Computed values

With GGA-PBEsol, we obtain for Cu an atomic volume of 11.3 Å³ per atom. As measured, it has a volume of 11.81 Å³/atom (diffraction). Calculations on BaHg (No. 221) (-1% biaxial strain in the (001) plane) with PET-OMat-S (machine-learned potential) yield an atomic volume of 37.2 Å³ per atom. With GGA-PBEsol, we obtain for SrSc₂HfO₆ (No. 44) (at 4 GPa) a directional harmonic mean hole mass ⟨1/mh*⟩⁻¹ of 1.141 m_0. With GFN1-xTB (tight binding), we obtain for W2SSe3 (Pmn21) (+3.6% shear strain between [100] and [010]) a computed min. direct gap of 1.538 eV. Calculations on Ba2SnTiO6 (Fm-3m) with r²SCAN yield an enthalpy of formation of -2.94 eV/atom. With PET-MAD-S 1.6 (machine-learned potential), we obtain for Na₂H₂OSe (No. 6) (at 4 GPa) (remark: doubtful: it relaxed to a cell whose proportions differ from the given one's by over 8%) an atomic volume of 13.7 Å³ per atom. With PBE+D3(BJ), we obtain for BiSbSeTe₂ (No. 1) (remark: doubtful: it relaxed to a cell whose proportions differ from the given one's by over 8%) a computed band-gap energy of 0.09 eV. Calculations on paraelectric LiNbO₃ (at 4 GPa) with GGA-PBEsol (remark: doubtful) yield a directional harmonic mean hole mass ⟨1/mh*⟩⁻¹ of 1.706 m_0. Calculations on InAlN₂ (No. 156) with GW (G0W0 from PBE) yield a computed band-gap energy of 1.52 eV. In the lab, Al0.5In0.5N (alloy, wurtzite, P63mc) shows an optical gap of 2.56 eV (film, sputtered on sapphire, degenerate n-type 10^20-10^21 cm-3, Burstein-Moss shifted). Calculations on In₆Ga₂Te₃Se₅ (No. 6) with MACE-MPA-0+D3(BJ) (machine-learned potential) yield an enthalpy of formation of -0.41 eV/atom. Calculations on CrSb₂ (No. 43) (+3% biaxial strain in the (010) plane, other dimensions held) with r²SCAN yield a near-Fermi-level density of states (DOS, window half-width ≈ 0.4 eV) of 0.294 states/eV per atom and a largest single-site spin moment (m_max) of 3.266 μB. As measured, unstrained CrSb2 (orthorhombic marcasite, Pnnm) has an ordered moment of 1.9 μB (for Cr, neutron diffraction). Calculations on WCrO₆ (No. 6) with PET-OMAD-S+D3(BJ) (machine-learned potential) (remark: without LO-TO splitting) yield an ω_max(Γ) of 1048 cm⁻¹. Calculations on wurtzite SiGe (P63mc) (-2.4% biaxial strain in the (11-20) plane) with DFT-LDA yield an atomic volume of 20.4 Å³ per atom. With DFT-LDA, we obtain for α-Sn an atomic volume of 33.8 Å³ per atom. Experimentally, it has a volume of 34.19 Å³/atom (diffraction). With PET-OMat-S (machine-learned potential), we obtain for Y2Pt2SiTe (R3m) an atomic volume of 23.2 Å³ per atom. With GGA-PBEsol, we obtain for YSc2In3N6 (I4mm) an enthalpy of formation of -0.86 eV/atom.